Calculated properties

AlGa2N2P (Imm2) (-0.5% equibiaxial strain in (010)) was studied in DFT (LDA), where its V/N equals 14 Å^3/atom.

GeS3Sr (Pm-3m) was studied in DFT (PBEsol), where its V/N equals 21 Å^3/atom.

Within SevenNet-l3i5 (machine-learned potential), AlAu5NiRu (Pmm2) is found to have a V/N of 16 Å^3/atom.

Within mBEEF, C15 Fe2La (Fd-3m) is found to have a V/N of 17 Å^3/atom.

Within PET-MAD-S 1.6 (machine-learned potential), CoO4V (Cmmm) (+2% equibiaxial strain in (100)) is found to have a V/N of 9 Å^3/atom.

AsAu3S2Se (Cm) was studied in optB88-vdW, where its V/N equals 23 Å^3/atom.

niobium pentaiodide (P-1) (pressure: 2 GPa) was studied in rev-vdW-DF2, where its V/N equals 34 Å^3/atom. When NbI5 (P-1) at ambient pressure is measured, the volume is 37.95 Å³/atom (diffraction).

Within SevenNet-0+D3(BJ) (machine-learned potential), Ce2HfO6 (P-3m1) (uniaxially strained by -3% along [0001]) is found to have a V/N of 12 Å^3/atom.